First-principles data

ZrI5 [Cmcm] by PBE+D3(BJ) → volume 36.7 Å³/atom
tetragonal ZrGeN2 [P4/mmm, tetragonal] by PBEsol → mass density 6.743 g/cm³, mean nearest-neighbour distance 2.265 Å, unit-cell edge length a 3.204 Å, lattice constant c 4.604 Å, average Ge-site bond length (6 nearest neighbors) 2.278 Å
trigonal In2SSe2 [P3m1, trigonal] by MACE-MPA-0+D3(BJ) (machine-learned potential) (remark: without LO-TO splitting) → ω_max(Γ) 263 cm⁻¹
InAlSb2 [P-4m2], +1.6% uniaxial strain along [001] by PBE → ΔE vs. the undeformed cell 1.244 meV/atom, tension-positive uniaxial stress 0.739 GPa
Ga4SeS3, sheet, -0.8% uniaxial strain in its plane, at right angles to a shortest lattice vector by PBEsol (remark: doubtful) → VBM depth below vacuum 6.18 eV
Heusler MoCo2Si [Fm-3m] by r2SCAN → net magnetic moment μ 0.99 Bohr magnetons per atom
BaCaTi2O6 [Amm2], +2% biaxial strain in the (001) plane, other dimensions held by PBE → hole conductivity effective mass (directional harmonic mean) 1.375 m0, ΔE vs. the undeformed cell 9.810 meV/atom, mean biaxial stress (tension positive) 6.287 GPa
trigonal silver(I) oxide (Ag2O) [P-3m1, trigonal], on the lattice of Ti2O by RPBE → density of states within about 0.2 eV of the Fermi energy 0.595 states/eV per atom, Fermi velocity averaged over the Fermi surface 4.086 10⁵ m/s
monoclinic In7AlN8 [Cm, monoclinic] by MACE-MPA-0+D3(BJ) (machine-learned potential) → G_VRH 56.31 GPa, aggregate Young's modulus Y (VRH) 147.6 GPa, νH 0.311, empirically estimated Vickers hardness 8.503 GPa, polycrystalline P-wave velocity 5.607 km/s, transverse elastic wave velocity in the polycrystal 2.937 km/s
hexagonal AgInPCl [P-6m2, hexagonal], at 6 GPa by PBE → volume 23.6 Å³/atom
β-tin nitride by HSE06@PBE → calculated Eg (direct) 1.315 eV; vs experiment: Sn3N4 (Fd-3m): band gap = 1.6 eV (powder, soft X-ray absorption and emission spectroscopy)
tetragonal TiTaCo2 [P4/mmm, tetragonal] by PBE → direction-averaged ρλ 9.843 10⁻¹⁶ Ω m², (ρλ)_ab 8.207 10⁻¹⁶ Ω m², ρ0 × λ (∥ c) 16.37 10⁻¹⁶ Ω m², νH 0.343, polycrystalline P-wave velocity 5.311 km/s, transverse elastic wave velocity in the polycrystal 2.595 km/s
trigonal SrCaCu2Sb2 [P-3m1, trigonal], +1% uniaxial strain along [0001] by PBE+D4 → calculated E_gap 0.00 eV
WC-type molybdenum mononitride, -3% biaxial strain in the (10-10) plane, other dimensions held by SevenNet-0 (machine-learned potential) → frequency of the lowest Γ-point optical mode (negative values denote imaginary frequencies) 321.5 cm⁻¹
rhombohedral ScBi2FeO6 [R3, rhombohedral], +1% biaxial strain in the (0001) plane by PBE0 → net magnetic moment μ 0.50 Bohr magnetons per atom
2H-SnS2 [P-3m1], -2.4% biaxial strain in the (0001) plane, other dimensions held by GW (G0W0 from PBE) → calculated Eg (direct) 2.743 eV; vs experiment: unstrained SnS2 (CdI2 type, P-3m1): smallest direct gap = 2.88 eV (single crystal, forbidden direct transitions, optical absorption)
rhombohedral HfSi2N4 [R3m, rhombohedral], -1% biaxial strain in the (11-20) plane by GFN1-xTB (tight binding) → volume 10.0 Å³/atom
hexagonal close-packed ruthenium, +0.75% biaxial strain in the (0001) plane by r2SCAN → frequency of the lowest Γ-point optical mode (negative values denote imaginary frequencies) 191.8 cm⁻¹
tetragonal CdZn2O3 [I-4m2, tetragonal] by PBE → volume 13.8 Å³/atom
orthorhombic tantala (Ta2O5) [Pmm2, orthorhombic] by mBJ → hole conductivity effective mass (directional harmonic mean) 2.117 m0
monoclinic ZrTi5N6 [C2/m, monoclinic] by LAK → density of states within about 0.4 eV of the Fermi energy 0.411 states/eV per atom
orthorhombic HfSn3O8 [Pmmm, orthorhombic], +0.75% shear strain between [100] and [001] by PBE (remark: doubtful: the differences between the cells may be largely numerical noise or rounding) → hole conductivity effective mass (directional harmonic mean) 1.611 m0
Ga2S3 [R-3c], +3.6% biaxial strain in the (0001) plane by PBE → volume 19.6 Å³/atom; vs experiment: unstrained Ga2S3 (Cc): volume = 21.34 Å³/atom (294 K, diffraction)
double perovskite Ba2MgMoO6 by r2SCAN → mass density 6.147 g/cm³, mean nearest-neighbour distance 2.136 Å, unit-cell edge length a 8.095 Å, average Mg-site bond length (6 nearest neighbors) 2.116 Å; vs experiment: a = 8.084 Å
tetragonal Ti2Ni [I4/mcm, tetragonal] by PET-OMat-S (machine-learned potential) → volume 14.8 Å³/atom; vs experiment: Ti2Ni (Fd-3m): volume = 14.94 Å³/atom (diffraction)
rhombohedral LuGaAl2O6 [R3, rhombohedral] by HSE06@PBE → calculated E_gap 5.92 eV
rhombohedral NaAuBr2 [R-3m, rhombohedral] by PBEsol → hole conductivity effective mass (directional harmonic mean) 0.899 m0
orthorhombic Zr3GeO8 [Cmmm, orthorhombic] by PBE → hole conductivity effective mass (directional harmonic mean) 2.099 m0, G_VRH 97.23 GPa, aggregate Young's modulus Y (VRH) 250.0 GPa, νH 0.286, polycrystalline P-wave velocity 7.778 km/s
Ni3Cu3Sn2 [Pm], -3% uniaxial strain along [100] by revPBE+SOC → calculated E_gap 0.00 eV
In2BAs3 [P3m1] by MS2 → density of states within about 0.2 eV of the Fermi energy 0.047 states/eV per atom
tetragonal MgMnGe [P4/nmm, tetragonal], -2.25% uniaxial strain along [001] by WC → net magnetic moment μ 0.66 Bohr magnetons per atom
CdSn5O6 [Cm], at 10 GPa by LDA → volume 14.2 Å³/atom